Computed values

1. SrAl2ZrO6 in R32, no. 155: rigid-ion Morse (force field) volume 10.4 Å³/atom
2. Cd2HgS3 in Imm2, no. 44, (001) in-plane biaxial strain of -1.5%: PBEsol volume 24.7 Å³/atom
3. ScInSi2O7 in C2, no. 5: PBE volume 12.2 Å³/atom
4. AlMn in P4/mmm: PBEsol (remark: not the ground state) volume 12.4 Å³/atom
5. nitratine (nitrate of soda): PBE volume 13.1 Å³/atom [observed: volume 12.50 Å³/atom (diffraction)]
6. ZnSiAsSb in R3m, no. 160, (0001) in-plane biaxial strain of -0.5%: SevenNet-l3i5 (machine-learned potential) volume 25.0 Å³/atom
7. 2H-silver gallate in P6_3/mmc, no. 194, (0001) in-plane biaxial strain of -2.4%: PBE volume 12.0 Å³/atom [observed: unstrained AgGaO2 (Pna21): volume 13.59 Å³/atom (293 K, diffraction)]
8. Cu2PbGeS4 in I-4, no. 82, (001) in-plane biaxial strain of +2.4%: PET-MAD-S 1.6 (machine-learned potential) volume 22.0 Å³/atom
9. NaInGeS4 in P6_3, no. 173, pressure: 4 GPa: PBE volume 26.4 Å³/atom
10. RuCo in R-3m, no. 166: PBEsol volume 11.9 Å³/atom
11. α-bismuth iron oxide, uniaxial strain ε = -2% along [1-100]: CHGNet 0.3.0 (machine-learned potential) volume 12.8 Å³/atom [observed: unstrained BiFeO3 (R3c): volume 12.47 Å³/atom (295 K, diffraction)]
12. SnGe2SiO8 in Cmm2, no. 35, (001) in-plane biaxial strain of -1%: PBE volume 9.8 Å³/atom
13. TaNb2Si6 in C222, no. 21: PET-OMat-S (machine-learned potential) volume 14.8 Å³/atom
14. cubic perovskite caesium calcium chloride: r2SCAN volume 31.7 Å³/atom
15. CrTaO4 (chromium(III) tantalate) in Cmmm, no. 65: MACE-MPA-0 (machine-learned potential) volume 11.3 Å³/atom
16. Ag5CdGe2 in Pmm2, no. 25: r2SCAN volume 17.9 Å³/atom
17. Zr4IrCu3 in P4/mmm: PBEsol volume 17.0 Å³/atom
18. In3AsSb2 in I-4m2, no. 119: PET-OMAD-S (machine-learned potential) volume 32.4 Å³/atom
19. In2Ga2Se3Te in P3m1, no. 156: r2SCAN+D3(BJ) volume 28.5 Å³/atom
20. AlBAs2 in R3m: LDA volume 18.0 Å³/atom
21. Al2AsSb in P3m1, no. 156: PBE+D3(BJ) volume 25.8 Å³/atom
22. CaAuGe in P-62m: PBEsol volume 20.3 Å³/atom [observed: CaAuGe (Pnma): volume 20.76 Å³/atom (diffraction)]
23. Ba2CaWS6 in I4/m, no. 87, (001) in-plane biaxial strain of -3%: PET-MAD-S 1.6 (machine-learned potential) volume 24.2 Å³/atom
24. antifluorite dimagnesium stannide: PBEsol volume 25.5 Å³/atom [observed: volume 25.80 Å³/atom (diffraction)]